Crystal  Space group  Case  Method  Volume per atom [Å3/atom]  expt.
SrFe2O4  #4  -  r2SCAN+U  14.9  SrFe2O4 (P21/c): volume 14.32 Å³/atom (diffraction)
Hg2OS  #3  -  r2SCAN+rVV10  21.5  -
W3Co2Al  #11  -  r²SCAN  13.8  -
ZnRu2O5  #9  -  r²SCAN  10.7  -
ScRu3Ge  #11  -  r²SCAN  15.1  -
Ru2P2S  #14  -  r2SCAN+rVV10  14.4  -
LiCoPO4  #9  -  HSE  12.1  LiCoPO4 (Pnma): volume 10.15 Å³/atom (298 K, diffraction)
Cu2CoSe3  #150  -  r2SCAN+rVV10  17.5  -
ScTaMn4  R3m  -  r²SCAN  14.9  -
IrSbTe3  Pc  no spin  r2SCAN+rVV10  26.8  -
YSc4N5  #164  -  r²SCAN  12.0  -
NiAlTaO6  #162  -  r2SCAN+U  9.5  -
TcMn2B  Cmcm  -  r²SCAN  11.0  -
Sr3AsP  R3c  -  r²SCAN  36.0  -
Co3Al  P4/mmm  -  r²SCAN  11.3  -
K3Na(SeS)(CO3)  P3m1  -  r²SCAN  22.1  -